Simulation summary

F₆InScSn in P3, no. 143, 2D sheet, 1 layer by rVV10 (remark: doubtful) => electron affinity 3.81 eV
AgCNO in P2₁/m, no. 11, tellurium incorporated on the silver sublattice (Te_Ag), 1 in 8 by HSE06+D3(BJ) => calculated widest gap near the Fermi level 2.243 eV, calculated gap between filled and empty levels 1.034 eV, net spin moment of the cell 1 μB, largest spin moment on one atom 0.329 μB
Pd9Te16N2 in P1, middle pair by DFT-HSE06 => density of states within about 0.4 eV of the Fermi level 0.313 states/eV per atom
Au₇CuSn₈ in P3̄m1, no. 164, neutral gold vacancy (V_Au) (site 2 of 4), 48-atom cell, from the pure elements by MACE-MPA-0 (machine-learned potential) => defect formation energy 0.83 eV
L12 Al₃Ti in Pm3̄m, no. 221, (111)-oriented surface, 6.8 Å film by DFT-r2SCAN => calculated band gap 0.00 eV; vs measured: bulk Al3Ti (phase not stated): band gap = 0 eV (metallic, no gap)
Sc6Ag5Cu in Immm, neutral Sc vacancy (next to 6 Ag, 2 Cu and 6 Sc), 24-atom cell by DFT-r2SCAN => mean outward shift of the defect site's first shell of neighbours 0.047 Å, largest shift of a host atom 0.917 Å
O₆Sc₂VZn in P1, no. 1, neutral scandium vacancy (Vac_Sc) (site 1 of 2), 30-atom cell by DFT-PBEsol => net spin moment of the cell 0.000 μB, largest spin moment on one atom 0.000 μB
CrLaOSe₂ in C2/m, no. 12, tin incorporated on the chromium sublattice (Sn_Cr) (12-fold site), 1 in 6 by MS-PBEl => density of states within about 0.4 eV of the Fermi level 0.093 states/eV per atom, spin polarisation near the Fermi level 9.07 %, net spin moment of the cell 14.19 μB, largest spin moment on one atom 3.003 μB
GeMoSi in P4/mmm, no. 123 by DFT-PBEsol => density of states within about 0.4 eV of the Fermi level 0.190 states/eV per atom
GaHf₆Sb₂ in P6̄2m, no. 189, (101̄0)-oriented surface, 13.0 Å film by DFT-HSE06 (remark: doubtful: it includes the strain energy of another functional's geometry) => surface energy 1.78 J/m2
AlC₈Co₂FeMn₄ in C2, no. 5 by DFT-PBEsol => density of states within about 0.4 eV of the Fermi level 0.633 states/eV per atom, spin polarisation near the Fermi level -0.85 %, energy of mixing from Mn2FeCoC4 and Mn2AlCoC4 in the I-4 structure -1.628 meV/atom
AgZnPO4 in I-4 by SevenNet-0 (machine-learned potential) => energy of formation -1.66 eV/atom
Ag₂GeSTe₂ in Cmc2₁, no. 36, (010)-oriented surface, 10.9 Å film by DFT-r2SCAN => ionization energy 5.30 eV
Hf₅N₄ in R3̄m, no. 166, tantalum incorporated on the hafnium sublattice (Ta_Hf) (site 1 of 3), 1 in 20 by rev-vdW-DF2 (remark: doubtful: it includes the strain energy of another functional's geometry) => substitution energy 1.71 eV
CrNi₅ in P6̄2m, no. 189, manganese incorporated on the nickel sublattice (Mn_Ni) (next to 3 Cr and 9 Ni), 1 in 30 by r²SCAN+rVV10 => density of states within about 0.4 eV of the Fermi level 1.171 states/eV per atom, spin polarisation near the Fermi level -16.00 %, net spin moment of the cell 36.85 μB, largest spin moment on one atom 3.556 μB
Al₁₆Ir₇Ti₆ in Fm3̄m, no. 225, palladium incorporated on the iridium sublattice (Pd_Ir) (site 1 of 2), 1 in 7 by HISS => density of states within about 0.4 eV of the Fermi level 0.311 states/eV per atom
CoHf₆N₂Zn₅ in R3̄m, no. 166, far pair by DFT-HSE06 => density of states within about 0.4 eV of the Fermi level 0.409 states/eV per atom
stannite CdCu₂GeSe₄, magnesium incorporated on the germanium sublattice (Mg_Ge), 1 in 5 by PET-OMat-S (machine-learned potential) => substitution energy -1.17 eV
wurtzite BN, gallium incorporated on the boron sublattice (Ga_B), 1 in 36 by DFT-r2SCAN => lattice constant a 2.564 Å, lattice constant c 4.238 Å, mean distance from the doped site to its 4 nearest neighbours 1.792 Å, change in volume per atom 2.314 %
Be₂Hf in Cmmm, no. 65 by OFR2 => density of states within about 0.4 eV of the Fermi level 0.566 states/eV per atom
MnRhZr₂, (110)-oriented slab, about 11 Å thick, with Fe for the outermost Mn by EV93 => work function 3.60 eV
Sr2NiZn2P3 in P63/mmc, Cu substituting for Zn, 1 in 12 by DFT-r2SCAN => density of states within about 0.4 eV of the Fermi level 0.370 states/eV per atom
galena (PbS) in Fm3̄m, no. 225 by rev-vdW-DF2 => volume 26.5 Å³/atom; vs measured: volume = 26.06 Å³/atom (250 K, diffraction)
GaLa₂Ni₂ in Cmmm, no. 65, (100)-oriented surface, 7.9 Å film by DFT-HSE06 => density of states within about 0.2 eV of the Fermi level 0.537 states/eV per atom